Simulation summary

DFT-r2SCAN gives a neutral O vacancy (site 1 of 3) in SrPbHf2O6 (Imm2) (30-atom cell, from the pure elements) an E_form of 6.41 eV.
DFT (LDA) gives a neutral F vacancy (V_{F}) (site 3 of 3) in Cs1 F7 Y2 (Cmmm, no. 65) (40-atom supercell, referenced to the pure elements) (remark: doubtful: it includes the strain energy of another functional's geometry) an E_form of 6.86 eV.
r2SCAN-L gives Sn substituting for In (site 3 of 5) in In5GaP2Sb4 (P1) (1 in 10) a density of states N(E) averaged over approximately E_F ± 0.4 eV of 0.167 states/eV per atom.
HSE12s predicts that a (100)-oriented surface of Cu5 Pd7 (C2/m, no. 12) (d_slab = 10.8 Å) has a density of states N(E) averaged over approximately E_F ± 0.2 eV of 0.360 states/eV per atom.
PET-OMAD-S (machine-learned potential) gives a neutral Sn vacancy (V_{Sn}) in Mo1 Sn1 Te4 (P-6m2, no. 187) (24-atom supercell, referenced to the pure elements) (remark: doubtful: it includes the strain energy of another functional's geometry) an E_form of 0.23 eV.
rigid-ion Morse (force field) predicts that LiNbO3-type ZnGeO3 has a G_Hill of 123.2 GPa, an aggregate Young's modulus Y (VRH) of 314.8 GPa, an elastic stiffness constant C11 of 419.1 GPa, an elastic stiffness constant C12 of 155.4 GPa, an elastic stiffness constant C13 of 140.9 GPa and an elastic stiffness constant C33 of 413.0 GPa.
DFT-r2SCAN gives Ga1 N4 Sc3 (P-43m, no. 215) a median photon energy of the optical transitions of 6.143 eV and an enthalpy of mixing ΔH_mix from the F-43m end members ScN and GaN of 67.29 meV atom⁻¹.
DFT-HSE06 predicts that a (001) film of MgCd4O5 (about 9 Å thick, with Zn for the outermost Cd) has a calculated smallest valence-to-conduction band gap at the same k-point of 2.185 eV.
DFT-PBEsol gives the (010) surface of RuIr2Co (Cm) (6.7 Å film) a density of states N(E) averaged over approximately E_F ± 0.2 eV of 1.587 states/eV per atom, a spin polarization near E_F of -9.55 % and a largest on-site spin moment of 1.612 μ_B.
r2SCAN+SOC predicts that a (100)-oriented surface of B1 Ca1 N1 Pd1 (P4/nmm, no. 129) (d_slab = 13.1 Å) has a CBM depth below vacuum of 3.19 eV.
DFT-PBEsol predicts that Hg substituting for Ag in AgAlSiSe4 (I-4) (1 in 5) has an energy of substitution of 1.15 eV.
DFT (LDA) gives a 2D sheet of Te2 Zr1 (R-3m, no. 166) (layer count 1) (remark: doubtful) a vacuum work function of 5.12 eV.
DFT-r2SCAN predicts that H1 Lu1 O1 S1 (P21/m, no. 11) has a G_Hill of 35.96 GPa, an aggregate Young's modulus Y (VRH) of 93.77 GPa, a ν_H of 0.304, a longitudinal sound velocity v_l (polycrystalline) of 4.482 km/s, a transverse elastic wave velocity in the polycrystal of 2.379 km/s and a Debye temperature (elastic) of 323.6 K.
PBEsol+DMFT predicts that Pt1 Rh4 (I4/m, no. 87) has a maximum long-time d-shell magnetic moment in the paramagnetic phase of 0.139 μ_B, a largest instantaneous d-shell magnetic moment of 1.319 μ_B and a quasi-particle mass in units of the bare band mass of 1.200.
DFT (LDA) predicts that WPd2Ag (P4/mmm) has a density of states N(E) averaged over approximately E_F ± 0.4 eV of 0.554 states/eV per atom.
BEEF-vdW predicts that Hg2 S4 Se1 Zn3 (Cm, no. 8) has a reciprocal of the direction-averaged inverse hole effective mass of 0.247 m₀.
BEEF-vdW predicts that a (010)-oriented surface of Ir1 Pd1 Te3 (Cmc21, no. 36) (d_slab = 10.4 Å) has a specific surface energy of 0.56 J/m².
DFT-HSE06 gives substitutional K on the Sr site (K_{Sr}) (site 1 of 2) in Ba1 O12 Sr3 Ti4 (P4/mmm, no. 123) (1 out of 6) a calculated energy of the lowest unoccupied state relative to the highest occupied state of 0.000 eV.
DFT-r2SCAN gives a neutral Ba vacancy (V_{Ba}) in Ba2 Co2 La1 O8 Ta1 (P4/mmm, no. 123) (28-atom supercell, referenced to the pure elements) an E_form of 5.84 eV.
DFT-r2SCAN predicts that Ba1 Fe2 P4 Rh2 Sr1 (C222, no. 21) has a transverse elastic wave velocity in the polycrystal of 3.041 km/s and a Debye temperature (elastic) of 382.1 K.
DFT-r2SCAN gives substitutional Sb on the vanadium site (Sb_{V}) in L12 VRh3 (1 out of 8) a density of states N(E) averaged over approximately E_F ± 0.4 eV of 0.680 states/eV per atom.
SevenNet-l3i5 (machine-learned potential) predicts that substitutional Hf on the vanadium site (Hf_{V}) in Mo1 Si1 V2 (P42/mmc, no. 131) (1 out of 16) has an energy of substitution of 0.16 eV.
DFT-HSE06 predicts that a (100)-oriented surface of Ge1 Mg2 Pt1 Sr1 (I4mm, no. 107) (d_slab = 8.8 Å) has a calculated band gap of 0.00 eV.
Experimentally, O3 Rb1 U1 (Pm-3m) has an ordered moment of 0.2 μB (for U, roughly, at a low temperature, by neutron diffraction, on a powder). LDA+U gives O3 Rb1 U1 (Pm-3m, no. 221) a largest on-site spin moment of 0.856 μ_B.